| crystal | symmetry | case | method | remark | result | lab value |
|---|---|---|---|---|---|---|
| β-indium monoselenide | - | - | PET-OMat-S+D3(BJ) (machine-learned potential) | - | volume 29.5 Å³/atom | - |
| 1T-PtSe2 | P-3m1 | -3% uniaxial strain along [1-100], other dimensions held | optB88-vdW | doubtful: it relaxed to a cell whose proportions differ from the given one's by over 8% | density of states within about 0.2 eV of the Fermi level 0.184 states/eV per atom; energy relative to the unstrained cell 10.42 meV/atom; uniaxial stress, positive in tension -5.173 GPa | - |
| tetragonal TiPd2Cd | #123 | - | MACE-MPA-0 (machine-learned potential) | without LO-TO splitting | top optical phonon 196 cm-1 | - |
| monoclinic GaB5N4P2 | #8 | - | HSE06@PBE | - | theoretical smallest direct gap 2.427 eV | - |
| trigonal ZrHf2SSe5 | #156 | -0.5% [0001] uniaxial strain | r2SCAN+rVV10 | - | lowest optical phonon at the zone centre (negative if imaginary) 18.95 cm⁻¹ | - |
| tetragonal Al2PSb | #115 | +1.2% [100] uniaxial strain | PET-OMat-S (machine-learned potential) | - | lowest optical phonon at the zone centre (negative if imaginary) 96.07 cm⁻¹ | - |
| monoclinic InGa2Al2N5 | #8 | +0.8% [001] uniaxial strain | PBEsol | - | volume 11.7 Å³/atom | - |
| WSe2 | - | sheet | revPBE | - | ionization energy 5.01 eV | - |
| orthorhombic GeSi7 | #38 | +0.5% biaxial strain parallel to (100) | Tersoff (force field) | - | volume 20.5 Å³/atom | - |
| cubic Li16EuAl12 | #217 | - | PBE+U | - | volume 18.2 Å³/atom | - |
| BaCO3 | R3m | - | PBEsol | - | volume 14.9 Å³/atom | BaCO3 (Pnma): volume = 15.22 Å³/atom (diffraction) |
| tetragonal LaTiO2Te | #123 | - | PW91+U | - | net moment 0.12 μB/atom | - |
| rhombohedral Zn2SSe | #166 | in the Sn2SSe lattice | PBE+SOC | - | mean Fermi velocity 2.960 10⁵ m/s | - |
| Hf2ZrSiO8 | Cm | at 10 GPa | PET-OMat-S (machine-learned potential) | - | volume 11.5 Å³/atom | - |
| ZrTiSi2 | Pmmm | - | MACE-MPA-0 (machine-learned potential) | without LO-TO splitting | top optical phonon 358 cm-1 | - |
| orthorhombic Ni4InGaSn2 | #47 | - | PBEsol | - | density 9.357 g/cm³; mean distance to the nearest neighbour 2.576 Å; lattice constant a 3.056 Å; lattice constant b 6.136 Å; lattice constant c 6.215 Å; mean distance from the Sn site to its 8 nearest neighbours 2.754 Å | - |
| monoclinic InAl2N3 | #8 | +2% biaxial strain parallel to (010) | PBE0@PBE | - | theoretical smallest direct gap 3.142 eV | - |
| tetragonal NbCoSi2 | #123 | - | PBEsol | - | density 6.692 g/cm³; mean distance to the nearest neighbour 2.596 Å; lattice constant a 3.848 Å; lattice constant c 3.486 Å; mean distance from the Nb site to its 12 nearest neighbours 2.638 Å | - |
| tetragonal In3GaTe4 | #97 | +1% biaxial strain parallel to (001) | r2SCAN | - | lattice constant a 8.554 Å; lattice constant c 7.155 Å; density 5.865 g/cm³; mean distance to the nearest neighbour 3.018 Å; shortest distance from Te to its first shell of neighbours 2.831 Å; longest distance from Te to its first shell of neighbours 2.831 Å | - |
| trigonal AsBNP | #156 | - | PET-OMat-S (machine-learned potential) | - | volume 14.3 Å³/atom | - |
| orthorhombic CuZr | #63 | - | PBEsol | - | density of states within about 0.2 eV of the Fermi level 0.939 states/eV per atom; mean Fermi velocity 2.438 10⁵ m/s | - |
| molybdenum ditelluride (MoTe2) | - | sheet, in-plane ε_xx = ε_yy = +1.2% | HSE06@PBE | - | electron affinity 3.39 eV | - |
| orthorhombic Sn2Ge5Si | #40 | - | SevenNet-l3i5+D3(BJ) (machine-learned potential) | - | volume 24.9 Å³/atom | - |
| trigonal Zn3SSe2 | #156 | - | SevenNet-0 (machine-learned potential) | - | energy of formation -0.74 eV/atom | - |